According to LDA, ZnMoO4 in P2_1/c (biaxially strained by -1.5% in the (001) plane, cell otherwise fixed) has a calculated energy gap of 4.21 eV. Experiment gives ZnMoO4 (P2/c) an optical gap of 3.17 eV (at an unstated temperature, by optical absorption, on a powder of microcrystals).

According to optPBE-vdW, Pd2B in Pnnm has an average volume per atom of 13.1 Å³/atom. As measured, it has a volume of 12.47 Å³/atom (diffraction).

According to PBEsol, SrP3 in C2/m has a lowest optical phonon frequency at Γ (imaginary shown as negative) of 70.86 1/cm.

At the optB88-vdW level, W2RuPt in Pmmm shows a formation enthalpy of -0.13 eV atom⁻¹.

At the PET-MAD-S 1.6 (machine-learned potential) level, TiSiC2 in P-4m2 shows a bulk modulus K of 189 GPa.

According to r2SCAN, BaMg2Cu2 in I4/mmm has a ρλ product along [001] of 14.21 10⁻¹⁶ Ω m².

At the r2SCAN level, Mg3Te2S in Cc shows a static dielectric constant of 7.2.

According to GW (G0W0 from r2SCAN), MgHfO3 in R3c has a calculated energy gap of 7.36 eV.

At the r2SCAN level, In4N3P in P3m1 shows a formation enthalpy of -0.03 eV atom⁻¹.

At the HSE06 level, SnSi3Ge6 in Cm ([010], [100] shear strain component = +3.38%) (remark: without LO-TO splitting) shows a highest optical phonon frequency at Γ of 406 1/cm.

According to WC, HfN in P63/mmc (on the lattice of NbN) has a DOS within ~0.2 eV of E_F of 0.307 states/eV per atom and a ⟨v_F⟩ of 5.459 10⁵ m/s.

According to PBEsol, TiTaCu4 in Immm (remark: doubtful: it relaxed to a cell whose proportions differ from the given one's by over 8%) has an average volume per atom of 13.0 Å³/atom.

According to GLLB-SC, ZnSiN2 in I-42d has a calculated minimum direct band gap of 5.194 eV.

According to r2SCAN, TaVCN in P-3m1 has an average volume per atom of 10.2 Å³/atom.

At the LDA level, Ag2SiS2Te in Imm2 shows a calculated energy gap of 0.63 eV.

According to HSE06, NbPt in P4/mmm has a C13 of 167.9 GPa, a C33 of 457.3 GPa, a C44 of 167.8 GPa, a Poisson's ratio (Voigt–Reuss–Hill average) of 0.276, a polycrystalline P-wave velocity of 5.392 km/s and a polycrystalline transverse sound velocity of 3.001 km/s.